Calculated properties

TM predicts that Pt3SrSi2 (No. 191) has a volume of 17 Å³ per atom.
HISS predicts that ordered Mg0.25Cd0.75Te (No. 25) has a volume of 34 Å³ per atom.
DFT-PBEsol gives Ti2TaGeSi5 (C2) a volume of 14 Å³ per atom.
DFT-r2SCAN gives Sc3Pd2Zn3 (P-62m) a volume of 18 Å³ per atom.
DFT-r2SCAN predicts that AuKO2 (No. 63) has a volume of 19 Å³ per atom. As measured, AuKO2 (Pmmm) has a volume of 15.75 Å³/atom (diffraction).
DFT-HSE06 gives RhSrGe3 (No. 107) a volume of 20 Å³ per atom.
DFT-HSE06 gives AlIn3N2SbP (No. 8) a volume of 21 Å³ per atom.
SOGGA gives LaMg2As2 (No. 164) a volume of 23 Å³ per atom.
rMS-RPBEl gives Au5Pt (No. 65) a volume of 17 Å³ per atom.
DFT-r2SCAN gives CSi7 (Amm2) a volume of 17 Å³ per atom.
DFT-PBEsol gives W5MnSi2 (No. 115) a volume of 14 Å³ per atom.
r2SCAN-L gives BaInGa3 (I-4m2) a volume of 24 Å³ per atom.